Calculated properties

Task: estimate the GGA-PBEsol result for a neutral Cu vacancy in MgCuAl2 (Cmcm) (32-atom cell, from the pure elements).
Answer: formation energy 1.29 eV

Task: estimate the GGA-PBE result for Si6CSn2Ge3 (Cm).
Answer: formation energy 0.26 eV per atom

Task: estimate the GGA-PBE result for the Cu_Li defect (site 2 of 2) in Li₂ZrTeO₆ (R3) (1 in every 8 substituted).
Answer: calculated widest gap near the Fermi level 0.855 eV and calculated gap between filled and empty levels 0.855 eV
Experimentally, undoped Li2ZrTeO6 (R3) has a band gap of 4.06 eV.

Task: estimate the AM05 result for PdBiSb (P-1).
Answer: calculated band gap 0.00 eV